First-principles data

* VNbNaI6 (P42/m): r2SCAN cell volume per atom 36.2 Å3/atom
* RuFeP3 (Pmn21): r2SCAN+rVV10 cell volume per atom 13.2 Å3/atom
* OsCr2C (R-3m): r2SCAN cell volume per atom 10.9 Å3/atom
* WIn4O5 (P-3m1): r2SCAN cell volume per atom 14.6 Å3/atom
* BaAl2O7B2 (R32): r2SCAN+rVV10 cell volume per atom 14.8 Å3/atom
* MnMoGe (Pnma): r2SCAN cell volume per atom 14.6 Å3/atom
* CaZnS2 (P3m1): r2SCAN cell volume per atom 22.0 Å3/atom
* Ag5S3 (P-43m): r2SCAN+rVV10 cell volume per atom 19.2 Å3/atom
* Y4Ge (P21/c): r2SCAN cell volume per atom 29.8 Å3/atom
* CoTaSi2 (Pbam): r2SCAN cell volume per atom 12.9 Å3/atom
* spinel Cu2GeO4: r2SCAN+U cell volume per atom 10.6 Å3/atom
* SnSr4O5 (P21): r2SCAN cell volume per atom 17.2 Å3/atom
* HfAl2S5 (P-1), non-spin-polarized: r2SCAN+rVV10 cell volume per atom 20.3 Å3/atom
* Zr3Nd2N3 (P3m1): r2SCAN cell volume per atom 17.3 Å3/atom
* CrScFeYN4 (Cm): r2SCAN cell volume per atom 10.9 Å3/atom
* SnAlCr2Ti4 (I-42d): r2SCAN cell volume per atom 16.6 Å3/atom
* TiIn2Sn (P-62m), no spin: r2SCAN cell volume per atom 22.4 Å3/atom
* Ca2Os2O7 (Imm2): r2SCAN cell volume per atom 12.3 Å3/atom; vs experimental value: Ca2Os2O7 (Imma): volume = 12.22 Å³/atom (diffraction)
* GeMo2O7 (P21/c): r2SCAN+rVV10 cell volume per atom 10.7 Å3/atom
* Co2Cu4K2S5 (I4/mmm): r2SCAN cell volume per atom 17.8 Å3/atom
* Ta3Si (P42/n): r2SCAN cell volume per atom 16.8 Å3/atom
* CrInF6 (R-3): r2SCAN cell volume per atom 13.0 Å3/atom
* Mn3N (P-6m2): PBEsol cell volume per atom 9.1 Å3/atom
* CoFe3B2 (Fmm2): r2SCAN+rVV10 cell volume per atom 8.9 Å3/atom